Calculated properties

- Ga1 Sb1 Se2 Te1 (C2/m): LDA density of states within about 0.2 eV of the Fermi energy 0.308 states/eV per atom
- F6 Ni1 W1 (R3̄): PW91 (remark: doubtful) density of states within about 0.2 eV of the Fermi energy 1.015 states/eV per atom
- Mo1 Nb1 W2 (Pm), uniaxially strained by +1.5% along [100]: r2SCAN density of states within about 0.2 eV of the Fermi energy 0.383 states/eV per atom, avg. Fermi velocity v_F 7.789 10⁵ m/s, total energy per atom referenced to zero strain 2.547 meV atom⁻¹, uniaxial tensile stress (negative in compression) 3.501 GPa
- Hf1 Se4 W1 (P6̄m2): PBE+D3(BJ) density of states within about 0.2 eV of the Fermi energy 0.167 states/eV per atom
- bcc Co: PBEsol density of states within about 0.2 eV of the Fermi energy 1.493 states/eV per atom, avg. Fermi velocity v_F 3.154 10⁵ m/s, spin polarization ratio near the Fermi energy -80.85 %, largest atomic spin magnetic moment 1.708 μB [measured: Co (Im-3m): ordered moment = 1.7 μB (film, for Co)]
- TaCoCu (Imma): r2SCAN density of states within about 0.2 eV of the Fermi energy 1.151 states/eV per atom
- LiAu3 (Pm-3m): PBEsol density of states within about 0.2 eV of the Fermi energy 0.305 states/eV per atom, avg. Fermi velocity v_F 7.339 10⁵ m/s, direction-averaged ω_p 6.133 eV, ρ × λ (directional average) 13.19 10⁻¹⁶ Ω m²
- C4 Pt1 Sn1 Ta4 (P3m1): LAK density of states within about 0.2 eV of the Fermi energy 0.556 states/eV per atom
- Pt1 Si4 Ti2 W1 (Pm): LDA density of states within about 0.2 eV of the Fermi energy 0.442 states/eV per atom
- Au3 Fe2 Ni3 (Pmmm): PBEsol density of states within about 0.2 eV of the Fermi energy 1.248 states/eV per atom, spin polarization ratio near the Fermi energy -74.61 %, largest atomic spin magnetic moment 2.945 μB
- Ti₅Al₂C₃ MAX phase, (0001) biaxial strain, ε = +3%: r2SCAN density of states within about 0.2 eV of the Fermi energy 0.295 states/eV per atom, total energy per atom referenced to zero strain 27.24 meV atom⁻¹, avg. in-plane stress (+ = tension) 10.65 GPa
- rock-salt SnP (Fm-3m): PBEsol density of states within about 0.2 eV of the Fermi energy 0.330 states/eV per atom, avg. Fermi velocity v_F 13.58 10⁵ m/s, Hill shear modulus 46.92 GPa, E_VRH 118.7 GPa, C11 188.7 GPa, C12 31.57 GPa
- YMoPt2 (Amm2): SCAN (remark: doubtful: the average over energy may be far from the value at the Fermi level itself, and can even change the other way) density of states within about 0.2 eV of the Fermi energy 0.584 states/eV per atom, avg. Fermi velocity v_F 2.897 10⁵ m/s
- Fe3 Mn1 Ni4 (P2/m), +1.5% (001) biaxial strain, out-of-plane dimension fixed: AM05 density of states within about 0.2 eV of the Fermi energy 0.949 states/eV per atom, spin polarization ratio near the Fermi energy 2.07 %, largest atomic spin magnetic moment 2.520 μB
- N3 Sc2 Y1 (P3̄m1), keeping the Sc₂InN₃ lattice: LDA density of states within about 0.2 eV of the Fermi energy 0.040 states/eV per atom
- ordered Sn₀.₂₅Ge₀.₇₅Te (Pm), (001) biaxial strain, ε = +1%: LDA density of states within about 0.2 eV of the Fermi energy 0.028 states/eV per atom, total energy per atom referenced to zero strain 1.286 meV atom⁻¹, avg. in-plane stress (+ = tension) 0.792 GPa
- calcite-type FeBO₃ (R3̄c): PBEsol (remark: not the ground state; doubtful) density of states within about 0.2 eV of the Fermi energy 0.655 states/eV per atom, spin polarization ratio near the Fermi energy -29.01 %, largest atomic spin magnetic moment 3.851 μB [measured: ordered moment = 4.7 μB (for Fe, at 77 K)]
- Nb1 Ni4 (I4/m): r2SCAN density of states within about 0.2 eV of the Fermi energy 1.044 states/eV per atom
- Pt2NiCd (C2/m), +0.5% biaxial strain in the (010) plane: PBE density of states within about 0.2 eV of the Fermi energy 1.082 states/eV per atom, avg. Fermi velocity v_F 3.032 10⁵ m/s, total energy per atom referenced to zero strain 0.702 meV atom⁻¹, avg. in-plane stress (+ = tension) 1.347 GPa
- O6 Sn1 Sr2 Ta1 (P4/mmm), under 3 GPa: LAK (remark: doubtful) density of states within about 0.2 eV of the Fermi energy 0.146 states/eV per atom
- NbW (Pm-3m): RPBE density of states within about 0.2 eV of the Fermi energy 0.613 states/eV per atom
- rock-salt HfC (Fm3̄m): revPBE density of states within about 0.2 eV of the Fermi energy 0.137 states/eV per atom
- ordered Mg₀.₅Cd₀.₅CuO₂ (Pm): PBE density of states within about 0.2 eV of the Fermi energy 0.520 states/eV per atom, spin polarization ratio near the Fermi energy -68.24 %, largest atomic spin magnetic moment 0.617 μB
- Pd1 Pt3 Si4 (Pm), uniaxially strained by +1.5% along [100]: RPBE+SOC density of states within about 0.2 eV of the Fermi energy 0.247 states/eV per atom
- Si6 Ta2 W1 (C222): r2SCAN density of states within about 0.2 eV of the Fermi energy 0.251 states/eV per atom
- Ga3AlN2P2 (P3m1), +2% biaxial strain in the (11-20) plane, other dimensions held: PBE density of states within about 0.2 eV of the Fermi energy 0.093 states/eV per atom
- ordered Zr₀.₅Ti₀.₅SSe (P3̄m1): vdW-DF (remark: doubtful) density of states within about 0.2 eV of the Fermi energy 0.146 states/eV per atom
- Nb1 Ti1 (Cmmm), (010) biaxial strain, ε = +1%: PBE density of states within about 0.2 eV of the Fermi energy 1.755 states/eV per atom, avg. Fermi velocity v_F 3.526 10⁵ m/s, total energy per atom referenced to zero strain 1.355 meV atom⁻¹, avg. in-plane stress (+ = tension) 1.575 GPa
- Fe1 Mn1 Ni5 Pt1 (P4/mmm), (100) biaxial strain, ε = -1%: PBEsol density of states within about 0.2 eV of the Fermi energy 0.816 states/eV per atom, spin polarization ratio near the Fermi energy -26.72 %, largest atomic spin magnetic moment 3.152 μB, total energy per atom referenced to zero strain 2.297 meV atom⁻¹, avg. in-plane stress (+ = tension) -2.963 GPa
- rock-salt LaTe (Fm3̄m): rVV10 density of states within about 0.2 eV of the Fermi energy 0.773 states/eV per atom, avg. Fermi velocity v_F 5.799 10⁵ m/s
- Mn1 Ru4 (R3̄m): revTPSS density of states within about 0.2 eV of the Fermi energy 1.184 states/eV per atom
- L12 LaPd3 (Pm-3m): r²SCAN+SOC density of states within about 0.2 eV of the Fermi energy 0.230 states/eV per atom, avg. Fermi velocity v_F 7.906 10⁵ m/s, Hill shear modulus 48.06 GPa, E_VRH 127.0 GPa, C11 179.2 GPa, C12 88.53 GPa